{"compound": "In4AlGaP2As4", "space_group": "Cm", "method": "DFT-r2SCAN", "energy of formation [eV/atom]": -0.4}
{"compound": "CoNiGeSi3", "space_group": "R3m", "method": "vdW-DF-C09", "energy of formation [eV/atom]": -0.4}
{"compound": "BeZn3STe3", "space_group": "R3m", "method": "optB88-vdW", "volume [Å³/atom]": 25}
{"compound": "Na2SiSeO6", "space_group": "R3", "method": "DFT-r2SCAN", "lattice constant a [Å]": 4.796, "lattice constant c [Å]": 15.82, "density [g/cm³]": 3.935, "mean distance to the nearest neighbour [Å]": 1.880, "shortest distance from Si to its first shell of neighbours [Å]": 1.780, "longest distance from Si to its first shell of neighbours [Å]": 1.811}
{"compound": "MgCd2Nd", "space_group": "Fm-3m", "method": "HSE12", "energy of mixing from Mg3Nd and Cd3Nd in the Fm-3m structure [meV/atom]": -56.65}
{"compound": "cubic perovskite MgTlF3", "system": "P = 4 GPa", "method": "r2SCAN+SOC", "volume [Å³/atom]": 13}
{"compound": "rutile-type ZrO2", "space_group": "P42/mnm", "method": "PET-OMat-S (machine-learned potential)", "remark": "without LO-TO splitting", "top optical phonon [cm-1]": 745, "expt.": "ZrO2 (monoclinic, P21/c): highest zone-centre phonon 753 cm⁻¹ (powder, Raman spectroscopy)"}
{"compound": "BaGa2O4 (barium gallate)", "space_group": "Ama2", "method": "DFT-PBEsol", "bulk modulus [GPa]": 80}
{"compound": "ordered Ti2Si0.5Sn0.5", "space_group": "C2/m", "method": "DFT-HSE06", "density of states within about 0.2 eV of the Fermi level [states/eV per atom]": 0.523}
{"compound": "HfPtS2Se2", "space_group": "Cm", "method": "vdW-DF-cx", "remark": "doubtful: it includes the strain energy of another functional's geometry", "energy of formation [eV/atom]": -1.0}
{"compound": "KPS", "space_group": "P2_1/m", "method": "DFT-r2SCAN", "hole mass (harmonic mean over directions) [m_e]": 0.515}
{"compound": "W3MoS4O4", "space_group": "Pm", "system": "uniaxially strained by -1% along [100]", "method": "DFT (LDA)", "calculated smallest direct gap [eV]": 0.989}